Calculated properties

ordered CdSe0.5S0.5 in Ima2
functional: SevenNet-0 (machine-learned potential)
volume: 28 Å^3/atom

CdIn2Te4 in C2
functional: PET-MAD-S 1.6 (machine-learned potential)
volume: 36 Å^3/atom
expt.: CdIn2Te4 (I-4): volume = 34.10 Å³/atom (diffraction)

NaInHf2Se6 in Amm2, under 4 GPa
functional: PET-OMat-S (machine-learned potential)
volume: 25 Å^3/atom

Hg in P6/mmm, under uniaxial strain of +0.8% in the [0001] direction
functional: PET-MAD-S 1.6 (machine-learned potential)
volume: 27 Å^3/atom
expt.: unstrained Hg (P21/c): volume = 45.13 Å³/atom (diffraction)

EuCaMn4P4 in P2/m, +1.6% (001) biaxial strain
functional: MACE-MPA-0 (machine-learned potential)
volume: 17 Å^3/atom

ordered Sn0.25Si0.75 in R3m, under uniaxial strain of +0.5% in the [11-20] direction
functional: PET-OMAD-S (machine-learned potential)
volume: 23 Å^3/atom

ordered Ti0.5Zr0.5Te2 in P2/m, under uniaxial strain of +1.2% in the [010] direction
functional: rev-vdW-DF2
volume: 28 Å^3/atom

ordered PbS0.25Se0.375Te0.375 in Pm
functional: PBE
volume: 38 Å^3/atom

Si2CGe in P3m1
functional: vdW-DF
volume: 16 Å^3/atom

In6N3P2As in P3m1
functional: MACE-MPA-0 (machine-learned potential)
volume: 21 Å^3/atom

Zr2Al in I4/mcm, +0.5% (001) biaxial strain
functional: SevenNet-l3i5 (machine-learned potential)
volume: 21 Å^3/atom

CsRbMnHgF6 in P42/mmc
functional: MACE-MPA-0+D3(BJ) (machine-learned potential)
volume: 18 Å^3/atom